Simulation summary

formula, space group, system, functional, remark, result, lab value
thortveitite-type yttrium disilicate, -, "(1 1 0) surface, film thickness 16.3 Å", HSE06@PBE, -, computed bandgap 5.9 eV, -
MoW₂Te₄Se₂, -, 2D sheet, revTPSS, -, hole effective mass (harmonic mean over directions) 0.529 mₑ, -
In2Ga2SSe3, P3m1, "Pd substituting for In (next to 1 Ga and 3 Se), 1 in 8", PBE+D3(BJ), -, unit cell dimension a 3.849 angstrom; unit-cell parameter c 15.89 angstrom; average nearest-neighbor distance at the 4-coordinate dopant site 2.474 angstrom; ΔV/V (per-atom volumes) -2.111 %, -
In2Ga3P5, R3m, "(11-20) surface, 5.9 Å film", PET-OMAD-S+D3(BJ) (machine-learned potential), -, specific surface energy 1.1 J/m², -
trigonal Zn₃STe₂, P3m1, "(112̄0) surface, film thickness 4.1 Å", DFT (PBEsol), -, specific surface energy 0.2 J/m², -
orthorhombic In₃PSb₂, Imm2, -, DFT (LDA), doubtful: it includes the strain energy of another functional's geometry, enthalpy of formation -0.1 eV/atom, -
trigonal Al₂VTi₃C₂, P3m1, -, DFT (LDA), -, density of states N(E) averaged over approximately EF ± 0.4 eV 0.465 states/eV per atom, -
HfZrO4, C2/m, "(100) surface, 11.8 Å film", DFT (PBE), doubtful: the cell's symmetry or starting geometry may have kept it from a lower structure, electron affinity (EA) 3.2 eV, -
beta-Si3N4, P63/m, "S substituting for N (site 2 of 2), 1 in 16", PBE0@PBE, doubtful, computed widest gap in the density of states around EF 2.381 eV, undoped Si3N4 (amorphous): band gap = 5.0 eV (stoichiometric)
orthorhombic Ca₂Sr₂Sb₂O, Imm2, "neutral oxygen vacancy, 35-atom simulation cell, with respect to the elemental phases", MACE-MPA-0 (machine-learned potential), -, E_form 6.3 eV, -
tetragonal NbK₃O₈, I4̄2m, "nitrogen at the oxygen position (3-fold site), site fraction 1/16", MACE-MPA-0 (machine-learned potential), -, substitution energy E_sub 2.5 eV, -
orthorhombic HfWO₄, Pmn2₁, "(1 0 0) surface, film thickness 6.1 Å", DFT (r2SCAN), doubtful: it includes the strain energy of another functional's geometry, specific surface energy 1.1 J/m², -
HfTiNbN3, Imm2, -, vdW-DF, doubtful: it includes the strain energy of another functional's geometry, enthalpy of formation -1.6 eV/atom, -
trigonal GaIn₅PAs₅, P3m1, "neutral arsenic antisite on the indium site (site 5 of 5), 36-atom simulation cell, with respect to the elemental phases", PET-OMat-S (machine-learned potential), -, E_form 1.4 eV, -
SnGeSi6O16, C2/m, -, rigid-ion Morse (force field), -, G_VRH 112.4 GPa; Young's modulus (Voigt–Reuss–Hill average) 298.1 GPa; highest Γ-point phonon frequency of the simulation cell 1007 cm⁻¹; excess enthalpy over a mechanical mixture of P2/m GeSi₃O₈ and P2/m SnSi₃O₈ 4.107 meV atom⁻¹, -
tetragonal cobalt disilicide, P4/mmm, "(1 1 0) surface, film thickness 3.8 Å", DFT (PBEsol), -, mean distance to the closest neighbouring atom 2.283 angstrom; film thickness (nucleus to nucleus) 1.988 angstrom; shortest interatomic distance 2.283 angstrom, -
monoclinic AgP₂SbSe₆, C2, "2D sheet, thickness of 2 layers", HSE06@PBE, -, computed Eg (direct) 2.110 eV, -
YSc2Al3N6, Cm, -, DFT (PBE), -, effective mass of electrons 0.52 mₑ, -
SnSiGe2O8, Immm, -, SevenNet-l3i5+D3(BJ) (machine-learned potential), -, average volume per atom 10 A^3/atom, -
monoclinic ZnAl₁₁W₂Nb₂, Cm, distant dopant pair, rev-vdW-DF2, -, density of states N(E) averaged over approximately EF ± 0.4 eV 0.278 states/eV per atom, -
B1 hafnium carbide, -, "nitrogen at the carbon position, site fraction 1/16", DFT (r2SCAN), -, unit cell dimension a 4.627 angstrom; average nearest-neighbor distance at the 6-coordinate dopant site 2.321 angstrom; ΔV/V (per-atom volumes) -0.435 %, -
monoclinic zirconium disulfide, P2₁/c, "(0 0 1) surface, film thickness 9.3 Å", DFT (PBE), -, ionization energy 5.2 eV, "ZrS2 (P-3m1): ionisation energy = 6.9 eV (single crystal, (001) face, photoemission threshold)"
Ta2WPtSi4, Pm, -, revPBE, -, computed bandgap 0.0 eV, -
tetragonal lithium iron arsenide, P4/nmm, "(1 0 0) surface, film thickness 5.7 Å", SevenNet-l3i5 (machine-learned potential), -, specific surface energy 1.0 J/m², -
orthorhombic Pd₂SiGe, Pmc2₁, "gallium at the silicon position, site fraction 1/8", DFT (PBEsol), -, substitution energy E_sub -0.3 eV, -
monoclinic calcium metavanadate, C2/m, "(0 1 0) surface, film thickness 7.3 Å", HSEsol, -, ionization energy 8.4 eV, -
cadmium telluride, -, "thin film exposing the (110) face, ~9 Å thick", DFT (LDA), -, ionization energy 5.4 eV, -
rock-salt gallium nitride, -, -, hybrid DFT (HSE06), -, computed widest gap in the density of states around EF 1.674 eV; computed energy of the lowest unoccupied state relative to the highest occupied state 1.674 eV, "GaN (hexagonal, P63mc): band gap = 3.5 eV (0 K)"
AlInGa2O6, R3, -, DFT (LDA), doubtful, hole effective mass (harmonic mean over directions) 1.484 mₑ, -
monoclinic Al₂Ga₂InAs₅, Cm, "zinc at the gallium position (site 1 of 2), site fraction 1/6", RPBE+D3, doubtful: it includes the strain energy of another functional's geometry, substitution energy E_sub 0.6 eV, -
CdZnSSe, P3m1, -, hybrid DFT (HSE06), -, computed widest gap in the density of states around EF 1.726 eV; computed energy of the lowest unoccupied state relative to the highest occupied state 1.726 eV, "Cd0.5Zn0.5S0.5Se0.5 (wurtzite, P63mc): band gap = 2.45 eV (film, 300 K, optical transmission)"
trigonal AlIn₂NSb₂, P3m1, "(112̄0) surface, film thickness 8.3 Å", DFT (PBEsol), -, ionization energy 4.8 eV, -